crystal; symmetry; case; functional; remark; result; lab value
cubic KNbO₃; -; -; LAK; -; theoretical band gap 1.98 eV; -
Na3LiS4; P-6m2; -2% uniaxial strain along [0001]; PBEsol; -; minimum optical phonon frequency ω_min at the Γ point (imaginary modes negative) -64.65 cm-1; -
Nb₂S₅; I4/mmm, #139; under 2 GPa pressure; PBE; -; DOS within ~0.2 eV of EF 0.431 states/eV per atom; -
TiVO₄; P2₁/c, #14; (001) in-plane biaxial strain of +1.5%; MACE-MPA-0 (machine-learned potential); -; volume per atom 10.7 Å3/atom; -
TaRuS4; P21/c; at 15 GPa; r2SCAN; -; DOS within ~0.4 eV of EF 0.392 states/eV per atom; -
PtNi₄Al₅; P4/mmm, #123; -; rev-vdW-DF2; -; formation energy -0.72 eV per atom; -
Sn₂Ge₃Si₇; Cm, #8; -; PET-MAD-S 1.6 (machine-learned potential); without LO-TO splitting; maximum zone-center phonon frequency (no LO-TO splitting) 480 cm-1; -
PtHg₄; Im-3m, #229; -; r2SCAN; -; formation energy -0.13 eV per atom; formation enthalpy = -9.1 kcal/mol
CeNiSn; P6₃/mmc, #194; under 1.5 GPa pressure; r2SCAN; -; volume per atom 21.6 Å3/atom; CeNiSn (Pnma) at ambient pressure: volume = 21.77 Å³/atom (diffraction)
Cd₆S₅Se; P3m1, #156; -; rSCAN; -; theoretical lowest direct band-gap energy E_dir 1.199 eV; -
ZrVSe₂Te₂; -; 2D sheet, under an in-plane biaxial strain of +2.4%; HSE06; doubtful: this k-mesh is coarse for a metal; workfunction 5.59 eV; -
tetragonal HfO₂; -; -; PBE; -; theoretical lowest direct band-gap energy E_dir 4.882 eV; HfO2 (monoclinic, P21/c): smallest direct gap = 5.61 eV (powder, 300 K, diffuse reflectance)
ScInN₂; R-3m, #166; -; PBE; -; "c13 86.54 GPa; c33 353.2 GPa; c44 92.92 GPa"; -
Ag₂Se; Fm-3m, #225; (001) in-plane biaxial strain of +2.4%, no out-of-plane cell relaxation; PBE; -; "nearest-neighbor distance averaged over all atoms 2.834 Å; minimum distance from Ag to its nearest neighbors 2.834 Å; maximum distance from Ag to its first-shell neighbors 2.834 Å"; -
In₂GaAlS₆; R3, #146; -; PBEsol; -; effective mass of electrons 0.10 m0; -
L10 PdZn; P4/mmm; +1.6% uniaxial strain along [001]; r2SCAN; -; "DOS within ~0.2 eV of EF 0.203 states/eV per atom; average vF 12.06 10⁵ m/s; elastic strain energy 0.699 meV atom⁻¹; σ (uniaxial, tension positive) 0.986 GPa"; -